Crystal	Symmetry	Case	Functional	Remark	Result	measured
LaGaSe2 (lanthanum gallium selenide)	Pmn21	-	HISS	without LO-TO splitting	ω_max(Γ) 247 cm⁻¹	-
Ti4BN3	Pm-3m	-	mBEEF	-	calculated band gap 0.00 eV	-
HfSi	P63/mmc	-	vdW-DF3-opt2	doubtful	mean Fermi velocity ⟨v_F⟩ 4.822 10⁵ m/s	-
Sr3Au2Mg2P4 (strontium gold magnesium phosphide)	P-3m1	-	hybrid DFT (HSE06)	-	formation energy from the elements -1.03 eV atom⁻¹	-
Nb5Mo3	P4/mmm	-	hybrid DFT (HSE06)	-	formation energy from the elements -0.12 eV atom⁻¹	-
Mg2La2Li2Si3Ge	C2	-	DFT (r2SCAN)	-	average distance from the Li site to its 8 nearest neighbors 2.871 angstrom	-
intermetallic Y3Rh2Ag	P4/mmm	same cell size and shape as Sc3Rh2Ag	rev-vdW-DF2	-	average DOS within approximately ±0.2 eV of the Fermi level 0.572 states/eV per atom	-
MnV2S4	P-1	-	SevenNet-0 (machine-learned potential)	not the ground state	formation energy from the elements -0.88 eV atom⁻¹	-
BeCdO2	I-42d	at 3 GPa	DFT (r2SCAN)	without LO-TO splitting	ω_max(Γ) 724 cm⁻¹	-
chalcopyrite CdSiAs2	-	-	hybrid DFT (HSE06)	-	calculated band gap 1.44 eV	band gap 1.55 eV (chalcopyrite, at Γ)
BaAlGaSe4	Ama2	+3% uniaxial strain along [001], other dimensions held	DFT (r2SCAN)	without LO-TO splitting	ω_max(Γ) 380 cm⁻¹	-
B5N4P	Imm2	-	optB88-vdW	-	calculated band gap 0.81 eV	-
Rh	P63/mmc	-2% isotropic strain within the (0001) plane	MEAM (force field)	-	atomic volume 13.3 A^3/atom	unstrained Rh (Fm-3m): volume 13.75 Å³/atom (diffraction)
intermetallic BaCdCu	P-6m2	-	hybrid DFT (HSE06)	-	compression modulus 28 GPa	-
KNaZnO2 (potassium sodium zinc oxide)	C2/c	-	hybrid DFT (HSE06)	-	unit cell dimension a 7.010 angstrom; b lattice parameter 9.689 angstrom; c lattice constant 5.521 angstrom; ρ_calc 3.499 g/cm3; avg. NN distance r_NN 2.189 angstrom; conventional-cell β 126.2 degrees	-
BaAl2C2 (barium aluminum carbide)	P-3m1	-	TASK	-	calculated minimum direct band gap 0.872 eV	-
Ca2ZnO3 (calcium zinc oxide)	Immm	-	MACE-MPA-0 (machine-learned potential)	-	compression modulus 117 GPa	-
Ca3ZnSn2	P4/mmm	-	SevenNet-l3i5 (machine-learned potential)	without LO-TO splitting	ω_max(Γ) 150 cm⁻¹	-
La4As3Sb	Cmmm	-	PET-OMAD-S (machine-learned potential)	-	Voigt–Reuss–Hill shear modulus 13.56 GPa; Young's modulus E in the Hill approximation 37.90 GPa; Poisson's ratio (Hill) 0.398; polycrystalline P-wave velocity 3.593 km s⁻¹; transverse sound velocity v_t of the polycrystalline aggregate 1.481 km s⁻¹; Debye temperature (elastic) 160.1 K	-
2H-WSe2	-	[11-20] axis strained uniaxially by +1%	r2SCAN+D3(BJ)	-	atomic volume 20.7 A^3/atom	unstrained WSe2 (P63/mmc): volume 20.26 Å³/atom (diffraction)
LaYGaSi (lanthanum yttrium gallium silicide)	F-43m	-	OFR2	-	atomic volume 23.5 A^3/atom	-
Sc3Au2Zn3	P-62m	-	r2SCAN+SOC	-	average DOS within approximately ±0.2 eV of the Fermi level 0.730 states/eV per atom	-
CaAg3Ga2	Cmmm	-	hybrid DFT (HSE06)	-	atomic volume 20.0 A^3/atom	-
BaCaCdO3	Cmcm	-	DFT (PBEsol)	without LO-TO splitting	ω_max(Γ) 575 cm⁻¹	-